Calculated properties

compound & space group & theory & atomic volume [Å³/atom] & lab value \\
\hline
PbCl$_2$ & P4/nmm, No. 129 & HSE06+D3 & 25.4 & PbCl2 (Pnma): volume = 25.91 Å³/atom (diffraction) \\